Calculated properties

When CsLiMg3(BF4)8 [P-3] is calculated with r²SCAN, the bulk modulus B is 5 GPa.
When NaCoP [P4/nmm] is calculated with r²SCAN, the mass density is 3.97 g cm⁻³, the energy relative to competing phases is -1 meV/atom, the cohesive energy per atom is 3.56 eV/atom and the total DOS at the Fermi energy is 0.42 per eV per atom.
When Sr2(CO3)(OH)2 [Cmcm] is calculated with HSE06+D3, the computed VBM–CBM gap is 5.1 eV.
When Al7GeV7BO28 [P1] is calculated with HSE, the computed VBM–CBM gap is 2.5 eV.
When the (20-1) face of Mo3Ni20B6 [C2/m] (non-spin-polarized) is calculated with r²SCAN, the vacuum work function is 4.9 eV.
We ran r2SCAN+rVV10 on KCdCl3 [Pnma] and found that its mass density is 3.42 g cm⁻³, its energy relative to competing phases is -29 meV/atom and its cohesive energy per atom is 3.06 eV/atom. When it is measured, the density is 3.33 g/cm³ (E24).
We ran r²SCAN on Zr2C [P-3m1] and found that its mass density is 6.18 g cm⁻³, its energy relative to competing phases is 45 meV/atom, its cohesive energy per atom is 7.03 eV/atom and its total DOS at the Fermi energy is 0.50 per eV per atom.
When (VO)2(SO4)2·H2O [P-1] is calculated with r2SCAN+U+rVV10, the shear elastic modulus is 30 GPa and the Young's modulus (Y) is 73 GPa.
When CdZnBe2Te4 [I-4] is calculated with HSE, the computed VBM–CBM gap is 2.8 eV.
When the (001) face of Sr2NiBi [Pnma] is calculated with GGA-PBEsol, the vacuum work function is 2.4 eV.
When the Cu interstitial in SiB2O5 [P212121] is calculated with the study of a defect (r2SCAN, against HSE06's band edges), the energy of formation of the defect with the Fermi energy at the gap centre, in the growth limit that favours it is 2.46 eV and the formation energy of interstitial Cu at mid-gap, referenced to elemental Cu is 2.46 eV.
When CaPd9Hg2 [Fmmm] is calculated with r²SCAN, the magnetic moment per atom is 0.0 μB/atom.
We ran r2SCAN+U on V7(BO3)8 [P1] and found that its ΔHf is -2.5 eV/atom.
We ran r2SCAN+rVV10 on ZnVReO7 [P-3] and found that its volume is 12 Å³ per atom.
We ran GGA-PBEsol on La4FeIr5 [C2/m] and found that its maximum atomic magnetic moment μ_max is 2.43 μ_B, its magnetisation μ0M is 0.00 T, its magnitude of the spin polarisation P at the Fermi energy is 0.00 % and its energetic preference for ferromagnetism over the lowest-lying alternative ordering is -17 meV per magnetic atom.
When LiZn8GaSe9S [Pm] (non-spin-polarized) is calculated with r2SCAN+rVV10, the volume is 22 Å³ per atom.
We ran r2SCAN+rVV10 on LiMgAl2SbTe3 [Cm] and found that its magnetic moment per atom is 0.0 μB/atom.
We ran r²SCAN on NiSn [C2/m] and found that its volume is 16 Å³ per atom. When NiSn (P63/mmc) is measured, the volume is 18.18 Å³/atom (diffraction).
We ran r²SCAN on ordered Ge0.5Si0.5Te [R3m] and found that its magnetic moment per atom is 0.0 μB/atom.
When the (0001) surface of LiYO2 [R-3m] (another cut) is calculated with r²SCAN (remark: may be polar), the surface energy γ is 2.3 J m⁻².
We ran r²SCAN on La2MgTiO6 [P21/c] and found that its computed VBM–CBM gap is 3.7 eV.
We ran r²SCAN on Co15AuGa16 [Fm-3m] and found that its volume is 12 Å³ per atom.
We ran r²SCAN on Rh2Ir2Si3As [P21/c] and found that its magnetic moment per atom is 0.0 μB/atom.
When the (110) face of MoRe16OsAs42 [Cm] is calculated with r2SCAN+rVV10, the surface energy γ is 1.1 J m⁻².
We ran r²SCAN on the (11-1) face of ordered PdGe0.5Si0.5 [P21/m] and found that its surface energy γ is 1.2 J m⁻².
We ran r²SCAN on the (010) face of ordered Mg0.5Zn0.5Se2 [P21/c] and found that its surface energy γ is 0.3 J m⁻².
When NiMo4S8 [P63mc] is calculated with r²SCAN, the bulk modulus B is 85 GPa.
When Cu2ZnSiS4 [I-42m] is calculated with HSE, the computed smallest direct band-gap energy Eg,dir is 2.59 eV. Experiment gives Cu2ZnSiS4 (wurtz-stannite, Pmn21) a smallest direct gap of 3.39 eV (single crystal, E perpendicular to c, extrapolated to 0 K, piezoreflectance).
When CaAu(BF4)F6 [P3] (scheme: MBD-FI, parts: layers) is calculated with HSE06+TS (on r2SCAN+rVV10's structures), the HSE06+TS exfoliation energy is 5.8 meV/Å^2.
When LaYSiPoO4 [Pbcm] is calculated with r²SCAN, the shear elastic modulus is 48 GPa and the Young's modulus (Y) is 125 GPa.
When MgAl2O4 spinel is calculated with DD-RSH-CAM, the computed DD-RSH-CAM minimum direct gap minus fundamental gap is 0.00 eV.
When the (10-12) face of Sb7Te [P3m1] is calculated with r2SCAN+rVV10, the surface energy γ is 0.2 J m⁻².